Calculated properties

At the DFT (r2SCAN) level, Fe3Ge (Pm-3m) shows a net magnetic moment μ of 1.9 μB per atom. Experimentally, it has a saturation moment per atom of 1.65 μB (cubic).
At the r2SCAN+U level, MnFe3F10 (P2/c, monoclinic) shows an E_form of -2.7 eV/atom.
According to DFT (r2SCAN), the (010) surface of NiIrO4 (Cmmm) has a work function Φ of 6.8 eV.
According to DFT (r2SCAN), Ag2CdGeO4 (I-4) has a ρ of 6.41 g/cm³, a decomposition energy ΔEd (compound minus competing phases) of 54 meV per atom and a cohesion energy of 3.79 eV/atom.
At the DFT (r2SCAN) level, rhombohedral perovskite barium cerate shows a mean atomic volume of 17 Å3/atom. In the lab, it shows a volume of 17.32 Å³/atom (diffraction).
At the DFT (r2SCAN) level, CaIr2O5 (Cmc21) shows an E_form of -1.5 eV/atom.
According to DFT (r2SCAN), Rb8Ba6Lu6SnTe7O42 (R-3, rhombohedral) has a ρ of 7.11 g/cm³, a decomposition energy ΔEd (compound minus competing phases) of 14 meV per atom and a cohesion energy of 4.97 eV/atom.
At the DFT (r2SCAN) level, the Ti4MnInGaAl(021) surface (Pmmm, orthorhombic) shows a surface energy of 1.5 J/m2.
At the DFT (r2SCAN) level, Nb4B (Cmcm, orthorhombic) shows a net magnetic moment μ of 0.0 μB per atom.
According to DFT (r2SCAN), the YSc5N6(10-1) surface (C2/m, monoclinic) has a surface energy of 1.3 J/m2.
According to G0W0@HSE06, CsScGeI6 (F-43m, cubic) has a lowest direct QP gap from one-shot GW starting from HSE06 of 3.60 eV and an excess of the smallest direct quasiparticle bandgap over the fundamental one in one-shot GW from HSE06 of 0.28 eV.
At the r2SCAN+DMFT at 600 K with a fixed double counting, paramagnetic level, D03 Fe3Ga (double counting: fixed, bands: r2scan, kelvin: 600) shows a paramagnetic DMFT band gap of 0.0 eV, a largest long-lived local moment of the paramagnet along a single axis from dynamical mean-field theory of 2.32 μ_B and a largest equal-time local moment along one axis in DMFT of 2.62 μ_B.